Calculated properties

CaB2O4 [I4/m] was studied in MACE-MPA-0 (machine-learned potential), where its lowest optical phonon at the zone centre (negative if imaginary) equals -84.20 cm⁻¹. Within PBE0, HfSi2O6 [C2] is found to have a computed band gap of 7.68 eV. Within GGA-PBEsol, VPt7 [Fm-3m] is found to have a formation energy of -0.21 eV/atom. LiAgAlInS4 [I-4] (shear strain of +2.25% between the [001] and [100] directions) was studied in GGA-PBEsol, where its energy relative to the unstrained cell equals 0.892 meV/atom and its shear stress equals 0.592 GPa. Within rVV10, C26H12Br4FeO2S12 [C2/c] ((001)-plane biaxial strain: -1%) is found to have a volume of 14.8 Å³/atom. As measured, unstrained C26H12Br4FeO2S12 (C2/c) has a volume of 15.47 Å³/atom (296 K, diffraction). Within HSE06+D3(BJ), C18H10Cl2O2S2 [P-1] (pressurized to 3 GPa) (remark: doubtful) is found to have a hole mass (harmonic mean over directions) of 3.099 m_e. Within DFT-LDA, MgPd5Sn [P4/mmm] is found to have a reflectance at 589 nm of 62.34 %, a refractive index at 589 nm of 2.756, an extinction coefficient at 589 nm of 3.894, a refractive index at 193 nm of 1.129 and an extinction coefficient at 193 nm of 1.508. Within GGA-PBEsol, TiRuRhIn [F-43m] is found to have a density of states within about 0.2 eV of the Fermi level of 0.150 states/eV per atom, a mean Fermi velocity of 3.406 10⁵ m/s, a shear modulus (Hill average) of 94.62 GPa, a Young's modulus (Hill average) of 246.8 GPa, an elastic constant C11 of 323.8 GPa and an elastic constant C12 of 153.1 GPa. Mo3VSe4Te4 [Pm] ([010] axis strained uniaxially by -4.5%) was studied in PBEsol+DMFT, where its largest lasting moment of a d shell in the paramagnet equals 0.503 μB, its largest instantaneous moment of a d shell equals 1.921 μB and its mass enhancement of the quasiparticles equals 1.323. CaPt2AlGa [P4/nmm] was studied in PET-MAD-S 1.6 (machine-learned potential) (remark: without LO-TO splitting), where its highest zone-center phonon equals 325 cm-1. Within r2SCAN meta-GGA, CdAl2SiO6 [R3] is found to have a volume of 9.4 Å³/atom. Hf2VIn [P4/mmm] ((001)-plane biaxial strain: +1%) was studied in optB88-vdW, where its density of states within about 0.2 eV of the Fermi level equals 1.113 states/eV per atom and its mean Fermi velocity equals 2.699 10⁵ m/s. SnWS2Se2 [P-3m1] was studied in DFT-LDA (remark: doubtful: it includes the strain energy of another functional's geometry), where its formation energy equals -0.37 eV/atom. VSn2PtTe8 [P-3m1] was studied in DFT-LDA, where its computed band gap equals 0.00 eV. Within EAM (force field), FeCo2Al3 [I4/mmm] (ordered, space group I4/mmm, 56% unlike pairs) is found to have a volume of 13.1 Å³/atom. Within LMBJ, monoclinic HfO2 [P21/c] (shear strain of +3% between the [010] and [001] directions) is found to have an electron effective mass of 1.54 m_e. Al3B3N3P2As [P1] was studied in GGA-PBEsol, where its volume equals 11.8 Å³/atom. Within AM05, TaCu5Au4 [C2/m] (remark: doubtful: it includes the strain energy of another functional's geometry) is found to have a formation energy of 0.00 eV/atom. Within r2SCAN meta-GGA, KInSe2 [R-3m] (in the unit cell of AgInSe2) is found to have a shear modulus (Hill average) of 33.04 GPa, a Young's modulus (Hill average) of 88.70 GPa, an elastic constant C11 of 137.4 GPa, an elastic constant C12 of 70.41 GPa and an elastic constant C13 of 80.65 GPa. Within PET-OMat-S+D3(BJ) (machine-learned potential), y-Y2Si2O7 ((001)-plane biaxial strain: +1%) is found to have a volume of 13.1 Å³/atom. Measurements on unstrained Y2Si2O7 (P21/m) find a volume of 12.79 Å³/atom (diffraction). Within TPSS, Pd2MnGa [Fm-3m] is found to have a density of states within about 0.2 eV of the Fermi level of 0.481 states/eV per atom, a mean Fermi velocity of 6.525 10⁵ m/s, a spin polarisation near the Fermi level of -20.47 % and a largest spin moment on one atom of 3.855 μB. SrI2 [R-3m] was studied in DFT-LDA, where its elastic constant C33 equals 23.09 GPa, its elastic constant C44 equals 8.44 GPa and its Poisson's ratio (Hill average) equals 0.316. Within SevenNet-l3i5 (machine-learned potential), MgAl2GeO6 [R3] is found to have a formation energy of -2.55 eV/atom. Within MACE-MPA-0+D3(BJ) (machine-learned potential), CS2 [Pnma] (pressurized to 2 GPa) (remark: doubtful: it relaxed to a cell whose proportions differ from the given one's by over 8%) is found to have a volume of 22.2 Å³/atom. Within HSE06 hybrid DFT, Nb5W4Mo [P4/mmm] is found to have a bulk modulus of 249 GPa. Within TASK, Ti2Ta2Nb2C3 [C2/m] ([100] axis strained uniaxially by -1.5%) is found to have a density of states within about 0.2 eV of the Fermi level of 0.378 states/eV per atom. Sn2TiO4 [P42/mbc] was studied in HSE06 hybrid DFT, where its computed smallest direct gap equals 2.096 eV. When it is measured, the band gap is 1.5 eV (powder, surface photovoltage spectroscopy). Within GGA-PBEsol, ScTi3Bi2P2 [P-3m1] (ordered, space group P3m1, 2% unlike pairs) is found to have a shear modulus (Hill average) of 48.99 GPa, a Young's modulus (Hill average) of 127.0 GPa, a highest zone-centre vibration of the computed cell of 417.7 cm⁻¹, a Poisson's ratio (Hill average) of 0.296, a longitudinal speed of sound in a polycrystal of 4.819 km/s and a transverse speed of sound in a polycrystal of 2.595 km/s. Within EV93, Mg2Hg3ZnS6 [P3m1] (pressurized to 1 GPa) is found to have an electron effective mass of 0.17 m_e. Within r2SCAN meta-GGA, cubic Cs2CuSbCl6 is found to have a bulk modulus of 35 GPa. Within DFT-LDA, chalcopyrite CdGeP2 [I-42d] (+1.6% biaxial strain in the (110) plane) is found to have an onset of strong absorption (10 per μm) of 1.618 eV, a reflectance at 589 nm of 43.86 %, a refractive index at 589 nm of 4.079, an extinction coefficient at 589 nm of 1.807, a refractive index at 193 nm of 1.259 and an extinction coefficient at 193 nm of 2.477. As measured, unstrained CdGeP2 (chalcopyrite, I-42d) has a refractive index of 3.15 (at 10600 nm). C10H10O4S2 [P-1] (pressurized to 4 GPa) was studied in SCAN, where its hole mass (harmonic mean over directions) equals 1.214 m_e.